Computed values

With vdW-DF-cx, we obtain for CsInTe2 (C2/c) a lattice constant a of 12.321 Å, a lattice constant b of 12.321 Å, a lattice constant c of 18.198 Å and a cell angle β of 99.70 degrees.
With LDA, we obtain for Rb3Ta2AsS11 (Cc) a theoretical least direct gap of 1.78 eV. Measurements on Rb3Ta2AsS11 (Cc) find an optical gap of 2.21 eV (powder, electronic absorption spectroscopy).
With rVV10, we obtain for KFeO2 (Pbca) a formation energy of -1.69 eV/atom. In the lab, it shows a formation enthalpy of -691 kJ/mol (298 K, thermochemical tables).
With B3LYP, we obtain for ZrGeTe4 (Cmc21) (remark: it relaxed far from the starting structure) a lattice constant a of 4.097 Å, a lattice constant b of 30.161 Å and a lattice constant c of 11.349 Å. When ZrGeTe4 (Cmc21) is measured, a = 3.986, b = 15.95, c = 11.021 Å (orthorhombic layered, single crystal XRD, on the paper's own axes).
Calculations on hcp Ru with rev-vdW-DF2 yield a lattice constant a of 2.709 Å and a lattice constant c of 4.273 Å. As measured, Ru (P63/mmc) has a = 2.706, c = 4.282 Å (hcp).
With vdW-DF3-opt2, we obtain for delafossite CuInO2 (R-3m) a lattice constant a of 3.323 Å and a lattice constant c of 17.415 Å. Experiment gives CuInO2 (R-3m) a = 3.292, c = 17.388 Å (delafossite).
With r²SCAN+rVV10, we obtain for Sr(OH)2 (Pnma) a volume of 11.4 Å³/atom.
Calculations on B2 LaAg with AM05 yield an elastic constant C33 of 65.3 GPa, an elastic constant C44 of 23.6 GPa and an elastic constant C66 of 23.6 GPa. In the lab, it shows a C44 of 20.9 GPa (270 K, elastic constant measurement).
With RPBE, we obtain for gamma-Ge3N4 a formation energy of 0.28 eV/atom. Experimentally, Ge3N4 (phase not stated) has a formation enthalpy of -15.7 kcal/mol (298 K).
Calculations on BaSn5 (P6/mmm) with r²SCAN+rVV10 yield a lattice constant a of 5.365 Å and a lattice constant c of 7.151 Å. In the lab, BaSn5 (P6/mmm) shows a = 5.37, c = 7.097 Å (hexagonal, single crystal, 300 K, single-crystal X-ray diffraction).
Calculations on sillenite Bi12SiO20 with rVV10 yield a volume of 16.3 Å³/atom. Experimentally, it has a volume of 15.63 Å³/atom (diffraction).
Calculations on LaAl (Cmcm) with LAK yield a volume of 27.7 Å³/atom.
Calculations on KBaB5O9 (P21/c) with PBEsol yield a formation energy of -2.62 eV/atom.
With PBE0, we obtain for C14 TiCr2 a spin moment of Ti of 0.42 μB and a spin moment of Cr of 2.18 μB.
With vdW-DF2, we obtain for alpha-BeH2 (Ibam) a volume of 8.6 Å³/atom. Measurements on it find a volume of 8.09 Å³/atom (diffraction).
With HSE06, we obtain for NiSO4 (Cmcm) a formation energy of -1.50 eV/atom. In experiments on it, the formation enthalpy is -873 kJ/mol (powder, 298.15 K, calorimetry).